First-principles data

Formula, Space group, Case, experiment, Method, Remark, Result
Sr3HfTi2O9, "P4/mmm, No. 123", -, -, DFT-PBEsol, -, calculated minimum direct energy gap 2.086 eV
quartz (silica), "P3_221, No. 154", at 1.5 GPa, SiO2 (P3221) at ambient pressure: volume = 12.55 Å³/atom (diffraction), rigid-ion Morse (force field), -, volume per atom 12.2 Å^3/atom
LaScAl2O6, "P4/mmm, No. 123", -, -, DFT-PBE, -, volume per atom 10.4 Å^3/atom
WMo3O12, -, "ultrathin sheet, -1% biaxial strain in its plane", -, DFT (LDA), doubtful, VBM depth below vacuum 8.82 eV
InGa7Se8, "P3m1, No. 156", +3.6% shear strain between [1-100] and [0001], -, r²SCAN+D3(BJ), -, mean distance to the closest neighbouring atom 2.467 Å; shortest In–neighbor distance in the first coordination shell 2.591 Å; d_max from In to its first coordination shell 2.606 Å
C49 hafnium disilicide, -, -, "a = 3.672, b = 14.57, c = 3.641 Å (diffraction, on the paper's own axes), density = 7.97 g/cm³ (C49)", DFT-r2SCAN, -, lattice parameter a 3.655 Å; lattice constant b 14.60 Å; lattice parameter c 3.639 Å; crystallographic density Dx 8.030 g cm⁻³; mean distance to the closest neighbouring atom 2.553 Å; minimum distance from Hf to any other atom 2.692 Å
Co2SiO4, Fd-3m, "+3% biaxial strain in the (001) plane, other dimensions held", -, DFT-PBE, -, mean distance to the closest neighbouring atom 1.804 Å; shortest Si–neighbor distance in the first coordination shell 1.682 Å; d_max from Si to its first coordination shell 1.682 Å
La2TiNbO7, "Ama2, No. 40", -, -, DFT (LDA), -, magnetic moment per atom 0.09 μ_B/atom
Bi2Os2O7, Fd-3m, -0.75% biaxial strain in the (001) plane, -, DFT-r2SCAN, -, total energy per atom referenced to zero strain 1.572 meV/atom; average in-plane stress (tensile positive) -2.419 GPa
HfSn2SiO8, "Pmmm, No. 47", -, -, HSE06@PBE, -, calculated Eg 3.55 eV
Li2TiMoO6, R3, -3% biaxial strain in the (11-20) plane, -, PET-OMAD-S+D3(BJ) (machine-learned potential), -, total energy per atom referenced to zero strain 14.83 meV/atom; average in-plane stress (tensile positive) -8.489 GPa
NbMoS4, P-6m2, +3% biaxial strain in the (0001) plane, -, PBE+D3(BJ), -, min. optical phonon freq. at Γ (imag. as negative) 26.44 cm^-1
YLuGa2O6, I-42m, -, -, DFT-PBE, doubtful, harmonic average of the effective mass of holes over crystal directions 1.862 m₀
SnSSe, -, ultrathin sheet, -, HSE06@PBE, -, calculated minimum direct energy gap 2.171 eV
LiCuH2, "R-3m, No. 166", started as C2/m, -, MACE-MPA-0 (machine-learned potential), -, volume per atom 9.4 Å^3/atom
K2SnGeI6, "Pm, No. 6", -, -, DFT-PBEsol, -, formation energy from the elements -1.01 eV per atom